Computed values

crystal; space group; system; functional; result; experiment
NiPt2Pd; Pmmm, orthorhombic; -; EAM (force field); "VRH shear modulus G 62.51 GPa; Hill-averaged Young's modulus 173.0 GPa; ν_VRH 0.384; longitudinal acoustic velocity (polycrystalline average) 4.458 km/s; transverse wave speed c_T in a polycrystalline solid 1.936 km/s; Debye temperature from elastic constants 271.3 K"; -
AuCoCu2P2; Pmn2_1, orthorhombic; -; GGA-PBE; computed energy band gap 0.00 eV; -
HfSSe; P3m1, trigonal; +2% biaxial strain in the (0001) plane, other dimensions held; HSE06@PBE; computed energy band gap 1.64 eV; -
Y2Sc3N5; Immm, orthorhombic; -; GGA-PBEsol; "crystal density 5.113 g/cm³; avg. NN distance r_NN 2.272 Å; unit-cell parameter a 3.261 Å; lattice parameter b 4.655 Å; cell parameter along the c axis 16.38 Å; average distance from the Y site to its 6 nearest neighbors 2.368 Å"; -
AlB3N4; P-6m2, hexagonal; at 1.5 GPa; PBE+D3(BJ); volume 10.2 Å3/atom; -
AlSc5N6; C2/m, monoclinic; -; PET-OMAD-S+D3(BJ) (machine-learned potential); "VRH shear modulus G 169.0 GPa; Hill-averaged Young's modulus 403.6 GPa; ν_VRH 0.194; longitudinal acoustic velocity (polycrystalline average) 9.995 km/s; transverse wave speed c_T in a polycrystalline solid 6.160 km/s; Debye temperature from elastic constants 926.0 K"; -
Cu5AgEu; Pnma, orthorhombic; -; PBE+U; total magnetic moment per atom 0.00 μB per atom; -
In2NP; R3m, rhombohedral; +2% biaxial strain in the (0001) plane, other dimensions held; GGA-PBE; "avg. NN distance r_NN 2.335 Å; smallest first-neighbour distance of nitrogen 2.194 Å; largest N–ligand distance in the first coordination shell 2.362 Å"; -
RbGdHgSe3; Cmcm; -; PBE+U; formation enthalpy -1.44 eV atom⁻¹; -
Sn2CuAg5; Pmm2, orthorhombic; -; PW91; "electronic density of states near the Fermi level (within about 0.2 eV) 0.285 states/eV per atom; VRH shear modulus G 24.29 GPa; Hill-averaged Young's modulus 66.50 GPa; ν_VRH 0.369; longitudinal acoustic velocity (polycrystalline average) 3.552 km/s; transverse wave speed c_T in a polycrystalline solid 1.619 km/s"; -
1T-SnSe2; -; +1% uniaxial strain along [1-100]; PBE+D3(BJ); volume 25.7 Å3/atom; unstrained SnSe2 (P-3m1): volume 25.74 Å³/atom (diffraction)
L10 GaTi; P4/mmm, tetragonal; -; GGA-PBEsol; "unit-cell parameter a 2.780 Å; cell parameter along the c axis 3.903 Å; crystal density 6.474 g/cm³; avg. NN distance r_NN 2.770 Å; smallest first-neighbour distance of gallium 2.770 Å; largest Ga–ligand distance in the first coordination shell 2.780 Å"; -